Calculated properties

r2SCAN meta-GGA gives wurtz-stannite AgCd₂GaS₄ (-4.5% biaxial strain in the (001) plane) a volume of 22.3 Å³/atom. Measurements on unstrained AgCd2GaS4 (Pmn21) find a volume of 23.30 Å³/atom (293 K, diffraction).
DFT (PBEsol) predicts that Pb₅Se₅S (space group C2/m) has a volume of 28.4 Å³/atom.
MACE-MPA-0 (machine-learned potential) predicts that ZrNbVN₃ (space group Imm2) (-2.4% biaxial strain in the (001) plane) has a volume of 10.6 Å³/atom.
HSE06 hybrid DFT predicts that Ti2ZnGa3 (space group Cmmm) (-1% uniaxial strain along [100]) has a volume of 15.2 Å³/atom.
HSE06 hybrid DFT gives MnFePdNi₅ (space group Amm2) a volume of 12.0 Å³/atom.
DFT (PBEsol) gives Fe2Mn3Pt (space group P-3m1) (-3.6% biaxial strain in the (0001) plane) a volume of 11.5 Å³/atom.
MS-PBEl predicts that ZrNbSi₂Bi₂ (space group P4mm) has a volume of 20.4 Å³/atom.
HSE06 hybrid DFT predicts that Cs2KYBr6 (space group Fm-3m) (+3.6% biaxial strain in the (001) plane) has a volume of 44.4 Å³/atom.
DFT-LDA gives LiO₂Br (space group P4₂/ncm) (+2.4% biaxial strain in the (001) plane) (remark: doubtful: it relaxed to a cell whose proportions differ from the given one's by over 8%) a volume of 12.5 Å³/atom.
r2SCAN meta-GGA gives Rb3TaTe4 (space group I-43m) (+3.6% biaxial strain in the (001) plane) a volume of 46.4 Å³/atom.
SevenNet-0 (machine-learned potential) gives YRu2Cd3 (space group P6/mmm) a volume of 20.5 Å³/atom.
r2SCAN meta-GGA gives NbPt₂ (space group Fd3̄m) a volume of 16.5 Å³/atom. Measurements on NbPt2 (Immm) find a volume of 15.60 Å³/atom (diffraction).